| compound | space group | case | method | remark | atomic volume [A^3/atom] | experiment |
|---|---|---|---|---|---|---|
| CrAl | Pm-3m, #221 | - | AM05 | not the ground state | 13.6 | - |
| TlLiZn3O4 | Cm | - | MACE-MPA-0 (machine-learned potential) | - | 13.2 | - |
| BeCdSe2 | Cm | -2.25% biaxial strain in the (010) plane | PET-OMat-S (machine-learned potential) | - | 22.2 | - |
| HfSn₂S₆ | P-3m1, #164 | - | HSE06+D3(BJ) | - | 21.6 | - |
| TaRuNiCu | Pmmm, #47 | - | HSE12 | - | 13.1 | - |
| La₃Y₃InGa₂Ge₃ | C2, #5 | ε_biax = +1.5% in the (001) plane | PET-OMat-S (machine-learned potential) | - | 26.9 | - |
| B3 BeS | - | +1% [001] uniaxial strain | PET-OMat-S (machine-learned potential) | - | 14.6 | - |
| Co₂TiSi₂ | I4/mmm, #139 | - | PBEsol | - | 12.5 | - |
| LaCoNiGa5 | Imm2 | - | HSE06 | - | 16.9 | - |
| HfTiCu | I4mm, #107 | +1.5% [100] uniaxial strain | PBEsol | - | 16.5 | - |
| rock-salt YN | Fm-3m | - | PBEsol | - | 14.3 | volume = 14.65 Å³/atom (diffraction) |
| NaYSeTe | R3m, #160 | - | MS2 | - | 28.3 | - |
| La2Pt4ZnAg3 | C222 | - | r2SCAN | - | 20.5 | - |
| Mg2ZnCdPt2O8 | Imm2 | - | r2SCAN+D3(BJ)-ATM | - | 11.5 | - |
| NbCrC₂ | P4/mmm, #123 | - | PBEsol | - | 9.9 | - |
| Ta₂Co | I4/mcm, #140 | ε_biax = +1% in the (110) plane | PET-OMAD-S (machine-learned potential) | - | 15.2 | unstrained Ta2Co (I4/mcm): volume = 15.49 Å³/atom (diffraction) |
| Ga3Bi3Te4Se2 | P-1 | - | MACE-MPA-0 (machine-learned potential) | - | 30.6 | - |
| Pb₂SnS₃ | Imm2, #44 | - | optB86b-vdW | - | 25.7 | - |
| MgRuGa | Pmmm, #47 | ε_biax = +0.8% in the (100) plane | HISS | - | 17.9 | - |
| ZrNi4Sn | F-43m | - | BEEF-vdW | - | 14.1 | - |
| NiCo₂Sn₂ | P3m1, #156 | - | HSE03 | - | 15.0 | - |
| CaNi₂PtAl₂ | Cmmm, #65 | - | r2SCAN+rVV10 | - | 15.5 | - |
| Pb₅S₂Se₂Te | R3m, #160 | +2% [0001] uniaxial strain | AM05 | - | 28.5 | - |
| Rb2ZnGeS4 | I-42m | - | rSCAN | - | 25.2 | - |
| Ba₃SiO₅ | I4/mcm, #140 | - | SevenNet-0+D3(BJ) (machine-learned potential) | - | 16.9 | volume = 16.62 Å³/atom (diffraction) |
| RbKSeS | P3m1, #156 | - | MS2 | - | 34.9 | - |
| stannite Cu₂HgGeS₄ | I-42m, #121 | - | PET-OMat-S (machine-learned potential) | - | 20.4 | volume = 19.84 Å³/atom (diffraction) |
| Hf₂Ti₃N₄ | P-3m1, #164 | - | OFR2 | - | 11.3 | - |
| SrPdSi | P6₃/mmc, #194 | - | PET-MAD-S 1.6 (machine-learned potential) | - | 23.6 | - |
| LuLi₂GaS₄ | I-4, #82 | - | r2SCAN | - | 22.3 | - |
| InAlBSb₃ | Cm, #8 | - | PET-OMat-S (machine-learned potential) | - | 28.1 | - |
| MoCu₄ | I4/m, #87 | - | r2SCAN+rVV10 | - | 12.3 | - |